Calculated properties

We ran DFT-PBEsol on TiTaGe<sub>2</sub>Si<sub>2</sub> (F222, no. 22) and found that its volume is 14.9 Å^3/atom.
We ran DFT (LDA) on Ta<sub>4</sub>SSe<sub>7</sub> (P3m1, no. 156) and found that its volume is 20.2 Å^3/atom.
We ran DFT-PBEsol on GeSi<sub>3</sub>O<sub>8</sub> (C2, no. 5) and found that its volume is 14.8 Å^3/atom.
When TaSiC<sub>2</sub> (P3m1, no. 156) is calculated with DFT-PBEsol, the volume is 12.1 Å^3/atom.
We ran CHGNet 0.3.0 (machine-learned potential) on CaCu<sub>5</sub> intermetallic (P6/mmm, no. 191) and found that its volume is 15.1 Å^3/atom.
When RbFeB<sub>3</sub>O<sub>6</sub> (P-1, no. 2) is calculated with PBE+U, the volume is 14.1 Å^3/atom.
We ran revPBE on titanium oxide (TiO<sub>2</sub>) (P3<sub>1</sub>21, no. 152) (remark: doubtful: this method may have relaxed the cell to another structure than the given one) and found that its volume is 18.5 Å^3/atom. Experiment gives TiO2 (P42/mnm) a volume of 10.41 Å³/atom (diffraction).
When PtNi<sub>2</sub>CoAl<sub>2</sub> intermetallic (P4mm, no. 99) is calculated with PET-OMat-S (machine-learned potential), the volume is 12.4 Å^3/atom.
When beta-FeB (Pnma, no. 62) (ferromagnetic order) is calculated with AM05, the volume is 7.7 Å^3/atom. Measurements on FeB (Pnma) find a volume of 8.23 Å³/atom (300 K, diffraction).
When lead magnesium sulfide (PbMg<sub>3</sub>S<sub>4</sub>) (R3m, no. 160) is calculated with DFT-PBEsol, the volume is 25.0 Å^3/atom.
We ran DFT (LDA) on mercury sulfide (HgS) (P3<sub>2</sub>21, no. 154) (remark: doubtful: it relaxed to a cell whose proportions differ from the given one's by over 8%) and found that its volume is 20.2 Å^3/atom. Experimentally, it has a volume of 23.55 Å³/atom (diffraction).
We ran DFT-PBE on TaSbO<sub>5</sub> (Cmmm, no. 65) (20 GPa) and found that its volume is 16.0 Å^3/atom.
We ran DFT-r2SCAN on Ga<sub>4</sub>NPSb<sub>2</sub> (R3m, no. 160) (1 GPa) and found that its volume is 21.8 Å^3/atom.
When zirconium platinum sulfide (ZrPtS<sub>4</sub>) (P2/m, no. 10) (-3% uniaxial deformation along [010]) is calculated with PBE+D3(BJ), the volume is 19.4 Å^3/atom.
We ran PET-MAD-S 1.6 (machine-learned potential) on Cd4S3Se (R-3m) and found that its volume is 20.9 Å^3/atom.
When HfZr4Se10 (I4/m) is calculated with DFT-PBEsol, the volume is 22.9 Å^3/atom.